Computed values

GGA-PBE gives monoclinic yttrium niobium oxide (YNbO4) [P2/c] (initial space group P2/c) (remark: doubtful: it includes the strain energy of another functional's geometry) an E_form of -3.15 eV atom⁻¹.
SevenNet-0 (machine-learned potential) predicts that In3As2Sb [I-4m2] has an E_form of -0.18 eV atom⁻¹.
rSCAN gives tetragonal Fe-Co-Pd-Ni compound Fe7CoPdNi5 [P4mm] (remark: doubtful: it includes the strain energy of another functional's geometry) an E_form of -0.06 eV atom⁻¹.
r²SCAN gives an isolated sheet of Zr2N2ClBr (remark: doubtful: it includes the strain energy of another functional's geometry) an E_form of -2.06 eV atom⁻¹.
optB88-vdW predicts that monoclinic tungsten molybdenum telluride (WMoTe4) [P21/m] has an E_form of -0.09 eV atom⁻¹.
DFT-LDA predicts that orthorhombic PbGeO2 [Cmc21] (remark: doubtful: it includes the strain energy of another functional's geometry) has an E_form of -1.24 eV atom⁻¹.
GGA-PBEsol gives Ta4Co6RuCu [Cm] an E_form of -0.18 eV atom⁻¹.
r²SCAN gives trigonal Al2Hf4CN [P-3m1] (remark: doubtful: it includes the strain energy of another functional's geometry) an E_form of -1.01 eV atom⁻¹.
GGA-PBEsol gives rhombohedral scandium aluminum indium oxide (Sc2Al3In3O12) [R3] an E_form of -2.65 eV atom⁻¹.
optB88-vdW gives tetragonal Cu-Ni-Al compound CuNi3Al4 [P4/mmm] an E_form of -0.55 eV atom⁻¹.
GGA-PBEsol predicts that trigonal HfSiC2 [P3m1] has an E_form of 0.34 eV atom⁻¹.
DFT-LDA predicts that orthorhombic calcium manganese oxide (CaMnO3) [Pnma] (remark: not the ground state) has an E_form of -2.66 eV atom⁻¹. In experiments on it, the formation enthalpy is -1238 kJ/mol, or -2.566 eV/atom (powder).
r2SCAN+rVV10 predicts that orthorhombic niobium molybdenum oxide (NbMoO4) [Pmn21] (remark: doubtful: it includes the strain energy of another functional's geometry) has an E_form of -2.47 eV atom⁻¹.
DFT-LDA predicts that SiGa [I-4m2] has an E_form of 0.22 eV atom⁻¹.
GGA-PBE predicts that an isolated sheet of NbSSe has an E_form of -0.95 eV atom⁻¹.
GGA-PBE gives cubic Ti-W compound TiW [Pm-3m] an E_form of 0.11 eV atom⁻¹.